Computed values

Compound & Space group & System & Theory & Remark & Result & experimental value \\
\hline
MnNiTe2 & R-3m & - & DFT (PBEsol) & - & calculated energy band gap 0.00 eV & - \\
carbon (C) & R-3 & - & PET-OMAD-S (machine-learned potential) & - & atomic volume 5.6 A^3/atom & C (Fd-3m): volume = 5.67 Å³/atom (323 K, diffraction) \\
Pb4HfZrSn2O12 & Amm2 & - & MACE-MPA-0+D3(BJ) (machine-learned potential) & - & atomic volume 14.3 A^3/atom & - \\
W2Mo2S5Se3 & - & I_Se (site 2 of 3) in a sheet, with 16.7% iodine & DFT-LDA & - & net spin magnetization integrated over the cell 1 μB; largest local spin magnetic moment μ_spin 0.509 μB & - \\
rutile germanium dioxide(101) surface & - & t_film = 9.7 Å & PBE+D3(BJ) & doubtful: it includes the strain energy of another functional's geometry & surface energy 1.87 J m-2 & - \\
Al2CS(11-20) surface & R3m & t_film = 6.9 Å & DFT (PBEsol) & - & calculated minimum direct energy gap 1.108 eV & - \\
Ga3PAs2(11-20) surface & P3m1 & t_film = 7.9 Å & DFT (PBE) & - & calculated energy band gap 1.17 eV & - \\
WMoSSe3 & Cm & sheet, 1 layer & HSE06@PBE & - & calculated minimum direct energy gap 2.034 eV & - \\